Simulation summary

At the r2SCAN level, hcp yttrium (No. 194) shows a bulk modulus of 42 GPa. In experiments on it, the bulk modulus is 41.2 GPa (hexagonal).
At the r2SCAN level, orthorhombic germanium(II) sulfide (remark: of the electrons alone, at long wavelengths) shows a refractive index of 3.06 and a birefringence of 0.127. In experiments on it, the refractive index is 3.267 (at 589 nm).
At the r²SCAN+D4 level, zircon-type ScPO4 (I41/amd) (remark: without LO-TO splitting) shows a highest zone-center phonon of 1088 cm⁻¹.
At the BLYP level, rock-salt BaSe (Fm-3m) shows a static dielectric constant of 14.9. In experiments on BaSe (Fm-3m), the static permittivity is 10.7.
According to r2SCAN, SrIn2O4 (strontium indium oxide) (No. 62) has a lattice constant c of 11.533 Å. When SrIn2O4 (Pnma) is measured, a = 9.809, b = 3.265, c = 11.449 Å (diffraction, on the paper's own axes).
According to revTPSS, antifluorite diberyllium carbide has an elastic constant C33 of 566 GPa, an elastic constant C44 of 206 GPa and an elastic constant C66 of 206 GPa.
At the HSE06, corrected for spin-orbit coupling level, AgGaTe2 (silver gallium ditelluride) (No. 122) shows a formation energy of -0.40 eV per atom. Measurements on it find a formation enthalpy of -119.6 kJ/mol, or -0.3099 eV/atom (298 K, EMF).
According to SCAN, BaMn2As2 (barium manganese arsenide) (No. 139) has a longitudinal speed of sound of 4.00 km/s, a transverse speed of sound of 2.31 km/s and a Debye temperature of 267 K. Measurements on BaMn2As2 (I4/mmm) find a Debye temperature of 246 K (tetragonal ThCr2Si2-type, calorimetric, low-temperature heat capacity).
At the r²SCAN0 level, triclinic disilver dimolybdate shows a calculated least direct gap of 4.39 eV. When it is measured, the smallest direct gap is 2.71 eV (diffuse reflectance).
At the vdW-DF-cx level, filled skutterudite Fe4PrP12 shows a lattice constant a of 7.769 Å. Experimentally, Fe4PrP12 (Im-3) has a = 7.813 Å (diffraction).
According to B3LYP, InF3 (indium trifluoride) (No. 167) has a calculated band gap of 6.34 eV. Experiment gives InF3 (R-3c) a band gap of 8.2 eV.
At the B3LYP level, half-Heusler BiPtLu shows a Debye temperature of 206 K. In the lab, it shows a Debye temperature of 190 K (cubic half-Heusler, calorimetric, specific heat).